Calculated properties

[HSEsol] orthorhombic V2O5 [Pmmn, #59]: magnetic moment = 0.0 μ_B/atom
[Boltzmann equation in r2SCAN] Sc2OSe2 [Pnma], temperature: 300: orientation-averaged phonon thermal conductivity at 300 K from r²SCAN Boltzmann transport calculations = 4.49 W/m-K, minimum over directions of the r2SCAN lattice thermal conductivity (LTC) at 300 K = 2.83 W/m-K, maximum-to-minimum directional phonon thermal conductivity ratio at 300 K from the r²SCAN functional = 2.62, r2SCAN average phonon linewidth-to-frequency ratio at 300 K = 1.9 %, ratio of coherence conductivity κc to total lattice thermal conductivity κL at 300 K (BTE with the r2SCAN functional) = 5.58 %
[r2SCAN+rVV10] As2 Cu4 Sr1(11-20) slab [R-3m, #166]: workfunction = 3.9 eV
[the Boltzmann equation for a metal (on r2SCAN's electron-phonon coupling, with PBEsol's spin-orbit correction)] Ga4 Mg1 Pt1 [Cmcm, #63]: electronic mean free path ℓ at T = 300 K from r²SCAN, with any spin–orbit coupling correction included = 5.0 nm, r2SCAN electron-phonon resistivity at 300 K, SOC-corrected where applicable = 34.66 micro-ohm cm, electrical resistivity of a square nanowire 8 nm wide at 300 K (r2SCAN, with any SOC correction) = 36.9 micro-ohm cm, τ_Drude (300 K, r2SCAN, SOC-corrected where applicable) = 5.3 fs, r2SCAN electrical resistivity anisotropy ratio (max/min, including any SOC correction) = 1.88, electrical resistivity due to phonon scattering at 300 K in the direction of highest conductivity (r²SCAN plus any spin-orbit coupling correction) = 25.68 micro-ohm cm
[r2SCAN+rVV10] α-quartz SiO2 [P3_221, #154]: κ_lat along the a axis at 300 K from the phonon Boltzmann equation in r2SCAN = 5.85 W/m-K, BTE-calculated b-direction phonon thermal conductivity κph at 300 K in r2SCAN = 5.85 W/m-K, κL along c at 300 K (r2SCAN-BTE) = 12.19 W/m-K, cutoff MFP giving half of the total lattice thermal conductivity at 300 K by the BTE with the r2SCAN meta-GGA = 12.4 nm, directionally averaged lattice thermal conductivity κl at 300 K for a monoisotopic composition (Peierls–Boltzmann equation, r2SCAN) = 8.01 W/m-K, four-phonon (4ph) share of scattering among the phonons responsible for heat transport at 300 K from the Peierls–Boltzmann equation in r2SCAN = 23.5 %; vs observed: thermal conductivity 6.8 W/(m K) (α-quartz, single crystal, in the basal plane, 273 K), thermal conductivity 10.7 W/(m K) (α-quartz, single crystal, along c, 323 K)
[r2SCAN+U] spinel ZnFe2O4 [Fd-3m]: heat of formation = -1.7 eV atom⁻¹; vs observed: formation enthalpy -1188 kJ/mol, or -1.759 eV/atom (298.15 K, assessed experimental thermochemistry)
[DD-r2SCANH with spin-orbit coupling] In2MoO6 [P321]: difference between the lowest direct and fundamental band gaps (E_dir − Eg) in DD-r2SCANH = 0.00 eV
[r2SCAN, without spin-orbit coupling, over all directions] ordered Mg0.5Cd0.5O [R-3m, #166]: electron effective mass m* = 0.26 m_0
[hybrid DFT (HSE06)] stannite Ag2ZnSnS4: calculated smallest direct band-gap energy Eg,dir = 1.40 eV, calculated density = 4.72 g/cm³, energy above the lowest-energy combination of other phases = 19 meV per atom; vs observed: Ag2ZnSnS4 (pirquitasite, I-4): density 4.822 g/cm³ (calculated from X-ray cell, X-ray diffraction)
[phonons at Γ and the response to a field (r2SCAN)] ordered ZnTe0.8S0.2 [I-4, #82], temperature: 900, bands: hse06, carriers: electrons, doping: 19: ε_static as supplied to AMSET = 10.4, effective PO phonon energy ħω_PO = 28 meV
[DFT (r2SCAN)] Ag3 Au2 [P-1, #2]: G = 29 GPa, Young's modulus = 82 GPa
[DFT (r2SCAN)] Al1 Fe1 O6 Sr2 [P4/mmm, #123]: max. atomic moment = 2.69 μ_B, net magnetization = 0.40 T, magnitude of the spin polarisation P at the Fermi energy = 50 %, min(E_non-FM) − EFM = 9 meV per magnetic atom
[the Bethe-Salpeter equation for an X-ray absorption spectrum (on r2SCAN's bands)] Ba1 F4 Zn1 [Cmc2_1, #36] (remark: at one of F's 4 sites): BSE absorption cross-section at the first F K-edge peak = 1.35 Mb
[PBEsol, with HSE06's band energies] ordered CdTe0.25Se0.75 [Pmm2, #25]: acoustic-mode share of the resistance to electron transport, to the nearest 5 percent = 0.00 %, momentum relaxation time τm of electrons = 74 fs, mobility of electrons along the most favourable axis, calculated with full matrix elements = 1200 cm² V⁻¹ s⁻¹, n-type Seebeck coefficient magnitude predicted by that model for 10¹⁸ carriers/cm³ = 200 μV/K, electron density-of-states effective mass (HSE06) = 0.11 m_0, n-type weighted mobility μn(md*/m0)^(3/2) = 40 cm² V⁻¹ s⁻¹
[DFT (r2SCAN)] Co7 Pt3 [C2/m, #12]: width of the hyperbolic energy window = 0.00 eV, chroma C* = 2, CIE 1976 lightness (L*) = 84, redness (a*) = 1, b* = 2, smallest principal plasma frequency ħω_p = 5.52 eV
[DFT (r2SCAN)] Hf1 N1 Ti1 Zn1 [Cmcm, #63]: smallest unscreened plasma frequency for any polarisation direction = 2.81 eV, largest principal value of the plasma frequency tensor = 4.45 eV, a-axis plasma energy ħω_p = 4.45 eV, ωp,b = 2.84 eV, intraband plasma frequency for c-axis polarisation = 2.81 eV, rms Fermi velocity = 3.71 10⁵ m/s
[r2SCAN+rVV10] CaMgZnP2 [P3m1], temperature: 300: κL along c at 300 K (r2SCAN-BTE) = 3.61 W/m-K
[r2SCAN+rVV10] F11 I2 Sb2 [C2, #5]: ωp,b = 0.08 eV, intraband plasma frequency for c-axis polarisation = 3.28 eV, largest principal value of the plasma frequency tensor = 3.28 eV
[hybrid DFT (HSE06)] 6H hexagonal perovskite Ba3SrTa2O9: calculated band-gap energy = 5.7 eV
[DFT (r2SCAN)] Ac1 Ir3 Zn2(20-21) slab [P6/mmm, #191]: surface energy γ = 1.6 J m-2
[DFT (r2SCAN)] N3 Zr4 [C2/m, #12]: spread of SC gap Δ(k) over the FS, r2SCAN = 48 %, ξ_clean (r²SCAN) = 398 nm, clean-limit London penetration depth (r2SCAN) = 60 nm, electron–phonon coupling constant times mean square phonon energy in r2SCAN = 612 meV², r2SCAN logarithmically averaged phonon energy ħω_log = 27.8 meV
[DFT (r2SCAN)] B20 OsSi: calculated band-gap energy = 0.6 eV; vs observed: band gap 0.34 eV (cubic FeSi type, 300 K)
[r2SCAN+rVV10] In2 Sn1 Te1 [I-42d, #122]: mean atomic volume = 36 Å3/atom
[DFT (r2SCAN)] Cu2 Ga1 Sc3(01-14) slab [P-3m1, #164]: workfunction = 3.8 eV
[hybrid DFT (HSE06)] Ga2 Mg1 N4 Sn1 [Pc, #7]: calculated smallest direct band-gap energy Eg,dir = 2.59 eV
[DFT (r2SCAN)] Pd2 Si1 [I4/mmm, #139]: calculated density = 8.71 g/cm³, energy above the lowest-energy combination of other phases = 61 meV per atom, cohesive energy = 4.91 eV atom⁻¹, density of states at the Fermi level = 0.36 per eV per atom; vs observed: Pd2 Si1 (P-62m): density 9.59 g/cm³
[hybrid DFT (HSE06)] MgSb2O4 [P42/mbc]: κL along the highest-κL direction (BTE, HSE06, 300 K) = 5.84 W/m-K
[strained cells' stresses (r2SCAN+rVV10)] Sn2P2S6 [P21/c]: longitudinal modulus used as AMSET input = 46 GPa
[DFT (r2SCAN)] O11 Sb4 Sr1 [P6_322, #182], temperature: 300: r2SCAN Boltzmann-transport lattice thermal conductivity κl along the best-conducting direction at 300 K = 11.04 W/m-K, directionally averaged lattice thermal conductivity κl at 300 K for a monoisotopic composition (Peierls–Boltzmann equation, r2SCAN) = 8.29 W/m-K, four-phonon (4ph) share of scattering among the phonons responsible for heat transport at 300 K from the Peierls–Boltzmann equation in r2SCAN = 4.4 %, cutoff MFP giving half of the total lattice thermal conductivity at 300 K by the BTE with the r2SCAN meta-GGA = 100.1 nm, κ_lat along the a axis at 300 K from the phonon Boltzmann equation in r2SCAN = 6.82 W/m-K, BTE-calculated b-direction phonon thermal conductivity κph at 300 K in r2SCAN = 6.82 W/m-K
[hybrid DFT (HSE06)] spinel MgRh2O4 [Fd-3m]: calculated smallest direct band-gap energy Eg,dir = 3.14 eV, calculated density = 6.34 g/cm³, energy above the lowest-energy combination of other phases = -64 meV per atom
[DD-r2SCANH with spin-orbit coupling] CaCd2BeO4 [I-42m]: difference between the lowest direct and fundamental band gaps (E_dir − Eg) in DD-r2SCANH = 0.05 eV
[hybrid DFT (HSE06)] F1 Na1 O6 Sr1 Ta2 [Imma, #74]: calculated smallest direct band-gap energy Eg,dir = 5.61 eV